Formula & Symmetry & System & Functional & Remark & Result & experimental value \\
\hline
IrNbSi & F$\bar{4}$3m, No. 216 & with the lattice vectors of NbIrGe & PBEsol & without LO-TO splitting & top optical phonon 268 cm-1 & - \\
cubic diamond (carbon) & - & under biaxial strain of -1.2% in the (110) plane & CAM-B3LYP & - & computed band gap 8.57 eV & C (diamond, Fd-3m): band gap 5.47 eV (undoped) \\
SnHf$_4$PN$_2$ & P$\bar{6}$m2, No. 187 & - & HSE06 & - & energy of formation -1.27 eV/atom & - \\
ZrLi$_2$KCsTe$_4$ & P2, No. 3 & - & r2SCAN+SOC & doubtful & mean electron mass 1.20 m_e & - \\
sodium lutetium sulfide & R$\bar{3}$m, No. 166 & under biaxial strain of +3% in the (0001) plane & r²SCAN & without LO-TO splitting & top optical phonon 275 cm-1 & - \\
FeV$_3$O$_6$ & R3, No. 146 & - & PET-OMat-S (machine-learned potential) & - & bulk modulus 172 GPa & - \\
boron phosphide & P$\bar{6}$m2, No. 187 & uniaxial strain ε = -2% along [1$\bar{1}$00] & GW (G0W0@HSE06) & - & computed smallest direct gap 1.378 eV & BP (F-43m): smallest direct gap 4.25 eV (film, photo- and electroreflectance) \\
silicon monosulfide & Cmc2$_1$, No. 36 & under biaxial strain of +2% in the (010) plane & rVV10 & - & lowest optical phonon at the zone centre (negative if imaginary) 20.65 cm⁻¹ & - \\
SnCd$_4$Sb & P4/mmm, No. 123 & with the lattice vectors of Mg$_4$SnSb & PBEsol & - & mean distance to the nearest neighbour 2.919 Å; mean distance from the Cd site to its 10 nearest neighbours 3.211 Å & - \\
GaInCu$_2$S$_4$ & I$\bar{4}$2m, No. 121 & - & PET-OMat-S (machine-learned potential) & - & lowest optical phonon at the zone centre (negative if imaginary) 70.32 cm⁻¹; mean lattice thermal conductivity at 300 K 7.073 W/(m K); lattice thermal conductivity across the c axis at 300 K 7.480 W/(m K); lattice thermal conductivity along the c axis at 300 K 6.260 W/(m K); mean lattice thermal conductivity at 300 K with a single isotope of each element 7.111 W/(m K) & - \\
InSr$_2$NaI$_5$Br & P1, No. 1 & - & PBEsol & - & mean electron mass 0.83 m_e & - \\
HfNiSi2 & Pmn21 & - & r²SCAN & - & phonon-limited resistivity at 300 K 41.3 μΩ cm & - \\
ordered Mo$_{0.75}$W$_{0.25}$O$_3$ & P1, No. 1 & under biaxial strain of +3% in the (001) plane & r2SCAN+SOC & - & energy relative to the unstrained cell 3.661 meV/atom; mean in-plane stress, positive in tension 0.642 GPa & - \\
CsCl-type RuTi & - & uniaxial strain ε = -3% along [111] & r²SCAN & - & lattice constant a 3.057 Å; density 8.666 g/cm³; mean distance to the nearest neighbour 2.576 Å; shortest distance from Ti to its first shell of neighbours 2.576 Å; longest distance from Ti to its first shell of neighbours 2.671 Å; mean transverse strain 1.012 % & unstrained RuTi (CsCl type, Pm-3m): a = 3.06 Å \\
C54-titanium disilicide & - & uniaxial strain ε = -2.4% along [100] & LDA & - & density of states within about 0.2 eV of the Fermi level 0.378 states/eV per atom & - \\
ilmenite-type zinc metastannate & R$\bar{3}$, No. 148 & - & PBEsol0 & - & volume 11.1 Å³/atom & - \\
Cu$_2$AuHg$_5$ & I4/mmm, No. 139 & - & MACE-MPA-0 (machine-learned potential) & doubtful: the cell and its end members may not have kept one structure & energy of mixing from Au3Cu and Hg3Cu in the Pm-3m structure 10.38 meV/atom & - \\
ZnBiI & Cmcm & - & HSE06+D3(BJ) & - & energy of formation -0.38 eV/atom & - \\
Al$_2$ZnSeTe$_3$ & P1, No. 1 & - & PBEsol & - & static permittivity 10.7 & - \\
Sn2CGe & I-42d & - & PET-OMAD-S (machine-learned potential) & - & energy of formation 0.50 eV/atom & - \\
tin monosulfide & Cmc2$_1$, No. 36 & - & HSE06 & - & computed band gap 1.38 eV & SnS (alpha-SnS, orthorhombic Pnma): band gap 1.05 eV \\
Al$_6$Ag & C2/m, No. 12 & - & EAM (force field) & - & volume 16.6 Å³/atom & - \\
AuIrHf$_4$ & P4/mmm, No. 123 & uniaxial strain ε = +1% along [001] & LDA & - & density of states within about 0.2 eV of the Fermi level 0.506 states/eV per atom; energy relative to the unstrained cell 0.572 meV/atom; uniaxial stress, positive in tension 1.075 GPa & - \\
AgPd$_6$Pt & Fm$\bar{3}$m, No. 225 & - & SevenNet-l3i5 (machine-learned potential) & - & energy of formation -0.03 eV/atom & - \\
ScPt2Ga & I4/mmm & - & PET-MAD-S 1.6 (machine-learned potential) & - & lowest optical phonon at the zone centre (negative if imaginary) 86.23 cm⁻¹ & - \\
BaLaCuO4 & I4mm & - & WC & - & volume 13.8 Å³/atom & - \\
ScPd5Si & P4/mmm & - & r²SCAN & - & phonon-limited resistivity at 300 K 6.8 μΩ cm & - \\
Cs2Na2HfTe4 & C222 & - & MS0 & - & mean electron mass 1.35 m_e & - \\
ordered MgS$_{0.5}$Se$_{0.5}$ & R$\bar{3}$m, No. 166 & under biaxial strain of -0.5% in the (0001) plane & PET-OMAD-S+D3(BJ) (machine-learned potential) & - & energy relative to the unstrained cell 0.419 meV/atom; mean in-plane stress, positive in tension -0.752 GPa & - \\
laitakarite (Bi4Se3) & R-3m & +3% biaxial strain in the (0001) plane & r2SCAN+D3(BJ) & - & lowest optical phonon at the zone centre (negative if imaginary) 22.63 cm⁻¹ & - \\
ScAcAgKSe$_4$ & P2/m, No. 10 & - & HSE06 & doubtful: the cell and its end members may not have kept one structure & energy of mixing from K2AcScSe4 and Ag2AcScSe4 in the P2/m structure -2.186 meV/atom & - \\
IrRuGeSi & P4mm, No. 99 & - & SG4 & - & energy of formation -0.42 eV/atom & - \\